DFT results

HgBe₃F₆ in Cm was studied in r2SCAN+rVV10, where its volume equals 15.0 Å³/atom. Within r2SCAN+U, CuReO₄ in Cmcm is found to have a volume of 14.0 Å³/atom. Within r2SCAN+rVV10, HgAlSbTe in R3m is found to have a volume of 31.6 Å³/atom. In the lab, TaC (Fm-3m) shows a volume of 11.04 Å³/atom (diffraction). Within r²SCAN, rock-salt TaC is found to have a volume of 11.1 Å³/atom. In experiments on YSi2 (P6/mmm), the volume is 17.53 Å³/atom (diffraction). Within r²SCAN, tetragonal YSi₂ is found to have a volume of 19.2 Å³/atom. Within HSE06, AlGeO3 in C2/m is found to have a volume of 10.6 Å³/atom. 2H-MoSe₂ in P6₃/mmc was studied in r2SCAN+D4, where its volume equals 21.0 Å³/atom. Within r2SCAN+U, PbBiMnO4 in P-421c is found to have a volume of 16.1 Å³/atom. Within r2SCAN+rVV10, BaPdCu in Pmmm (spin-paired calculation) is found to have a volume of 24.6 Å³/atom. Experiment gives GeSe (Pnma) a volume of 22.57 Å³/atom (diffraction). GeSe in R3̄m was studied in r2SCAN+rVV10, where its volume equals 23.8 Å³/atom. In experiments on In3S4 (Fd-3m), the volume is 22.02 Å³/atom (diffraction). Within r²SCAN, In3S4 in R-3m is found to have a volume of 23.0 Å³/atom. Within r²SCAN, MnVS₃ in P2₁/m is found to have a volume of 17.6 Å³/atom. Within r²SCAN, Mo₃Tc₂Si₃ in Ibam is found to have a volume of 13.8 Å³/atom. TlBi in I4₁/amd was studied in r2SCAN+rVV10, where its volume equals 30.6 Å³/atom. Ca6MgZrIr in P4/nmm was studied in r²SCAN, where its volume equals 35.0 Å³/atom. In experiments on TaRu (P4/mmm), the volume is 15.37 Å³/atom (diffraction). β′-TaRu was studied in r²SCAN, where its volume equals 15.7 Å³/atom. Within r2SCAN+rVV10, Y₉Bi₂Te₈ in R3̄m is found to have a volume of 30.9 Å³/atom. FeNiPt₂ in P4/mmm was studied in r²SCAN, where its volume equals 13.5 Å³/atom. Sc₅Sb₄Se in I4/m was studied in r²SCAN, where its volume equals 24.4 Å³/atom. Within r2SCAN+rVV10, LiZr₂RhIrCuSn₂ in P4̄m2 is found to have a volume of 16.6 Å³/atom. Within r²SCAN, CaGe₂B₆ in R3m is found to have a volume of 13.4 Å³/atom. Within r2SCANh, KRhTe₂ in R3̄m is found to have a volume of 28.0 Å³/atom. RbXeF₅ in Pnma was studied in r2SCAN+rVV10, where its volume equals 16.7 Å³/atom. YNbB₄ in Pmmm was studied in r²SCAN, where its volume equals 10.5 Å³/atom.